RuH (Fm-3m) by r²SCAN → calculated band gap 0.00 eV
BaGeN2 (Cmce) by HSE → calculated band gap 3.41 eV
trigonal Nb3Ga4Na3N10 (P3m1, trigonal) by HSE → calculated band gap 0.00 eV
orthorhombic BeTe (Pnma, orthorhombic) by HSE06+D3 → calculated band gap 2.56 eV [experiment: BeTe (zincblende, F-43m): band gap 2.7 eV]
triclinic HfLu2S5 (P-1, triclinic) by HSE → calculated band gap 2.58 eV
monoclinic Ta16Zn7AgO48 (C2/m, monoclinic) by r2SCANh → calculated band gap 1.69 eV
rhombohedral Na4Lu3InP8S24 (R3, rhombohedral) by DD-r2SCANH with spin-orbit coupling → calculated band gap 4.10 eV
monoclinic Al2SrO4 (P21, monoclinic) by HSE → calculated band gap 5.95 eV [experiment: optical gap 6.5 eV (onset of fundamental absorption in VUV spectra)]